Simulation summary

SOGGA gives the Sb_Ca defect in CaV2O5 (space group Pmmn) (1-in-4 replacement) a theoretical maximum bandgap in the neighbourhood of the Fermi energy of 0.336 eV and a theoretical E_LUMO − E_HOMO of 0.000 eV. r2SCAN0 gives the V_Ra⁰ defect in NaRaIrH6 (space group F-43m) (36-atom simulation cell) a theoretical maximum bandgap in the neighbourhood of the Fermi energy of 2.858 eV, a theoretical E_LUMO − E_HOMO of 0.000 eV, a total magnetization of the cell of 2 μB and a highest spin moment of any atom of 0.414 μB. HSE predicts that the Li_Si defect in Lu2Si2O7 (space group C2/m) (1-in-6 replacement) has a theoretical maximum bandgap in the neighbourhood of the Fermi energy of 3.483 eV, a theoretical E_LUMO − E_HOMO of 1.322 eV, a total magnetization of the cell of 3 μB and a highest spin moment of any atom of 0.771 μB. In experiments on undoped Lu2Si2O7 (C2/m), the optical gap is 7.15 eV (10 K, exciton peak in synchrotron VUV luminescence excitation). HISS predicts that Si substituting for O (3-fold site) in orthorhombic CaZrO3 (space group Pnma) (1 in 24) has a theoretical maximum bandgap in the neighbourhood of the Fermi energy of 2.584 eV, a theoretical E_LUMO − E_HOMO of 1.851 eV, a total magnetization of the cell of 2 μB and a highest spin moment of any atom of 0.788 μB. DD-PBE0 gives the Cd_Mg defect (site 1 of 3) in Mg2ZnO3 (space group Cmmm) (1-in-16 replacement) a theoretical maximum bandgap in the neighbourhood of the Fermi energy of 4.847 eV and a theoretical E_LUMO − E_HOMO of 4.847 eV. HSE gives the Br_O defect in delafossite CuInO2 (1-in-14 replacement) a theoretical maximum bandgap in the neighbourhood of the Fermi energy of 1.213 eV and a theoretical E_LUMO − E_HOMO of 0.000 eV. vdW-DF3-opt1 gives Sn substituting for Zn (site 2 of 2) in 4H-ZnS (space group P63mc) (1 in 16) a theoretical maximum bandgap in the neighbourhood of the Fermi energy of 0.628 eV and a theoretical E_LUMO − E_HOMO of 0.628 eV. Measurements on undoped ZnS (4H, P63mc) find a band gap of 3.85 eV. r²SCAN gives the Sb_Sn defect in SnGe3Se3Te (space group R3m) (1-in-4 replacement) a theoretical maximum bandgap in the neighbourhood of the Fermi energy of 0.300 eV and a theoretical E_LUMO − E_HOMO of 0.000 eV. DFT-LDA predicts that the V_N⁰ defect (next to 6 Y) in Y2Sc2GaN5 (space group R-3m) (30-atom simulation cell) has a theoretical maximum bandgap in the neighbourhood of the Fermi energy of 0.655 eV and a theoretical E_LUMO − E_HOMO of 0.000 eV. HISS gives BaScCuTe3 (space group P21/m) a theoretical maximum bandgap in the neighbourhood of the Fermi energy of 1.090 eV and a theoretical E_LUMO − E_HOMO of 1.090 eV. HSE predicts that B substituting for C (site 1 of 2) in RuC4O4 (space group Ibam) (1 in 16) has a theoretical maximum bandgap in the neighbourhood of the Fermi energy of 2.832 eV and a theoretical E_LUMO − E_HOMO of 0.000 eV. HSE06+D3(BJ) predicts that the I_S defect (site 6 of 7) in W4S7Te (space group Pm) (1-in-28 replacement) (remark: doubtful: the k-mesh, or the interpolation on it, may be too coarse) has a theoretical maximum bandgap in the neighbourhood of the Fermi energy of 0.935 eV. GGA-PBEsol predicts that a neutral Rh vacancy in a sheet of RhTeBr (36-atom cell) has a theoretical maximum bandgap in the neighbourhood of the Fermi energy of 0.216 eV and a theoretical E_LUMO − E_HOMO of 0.000 eV. GGA-PBEsol gives the N_S defect in PtS (space group P42/mmc) (+1.5% biaxial strain in the (001) plane, 1/16 doping) a theoretical maximum bandgap in the neighbourhood of the Fermi energy of 0.504 eV and a theoretical E_LUMO − E_HOMO of 0.000 eV. When undoped PtS (P42/mmc) is measured, the optical gap is 0.8 eV (298 K). GGA-PBEsol gives the As_Te defect (site 2 of 3) in Zn3SeTe2 (space group Pmm2) (1-in-8 replacement) a theoretical maximum bandgap in the neighbourhood of the Fermi energy of 0.687 eV and a theoretical E_LUMO − E_HOMO of 0.000 eV. rVV10 predicts that a neutral Se vacancy in SbSeCl (space group P21/m) (24-atom cell) has a theoretical maximum bandgap in the neighbourhood of the Fermi energy of 1.059 eV and a theoretical E_LUMO − E_HOMO of 1.059 eV.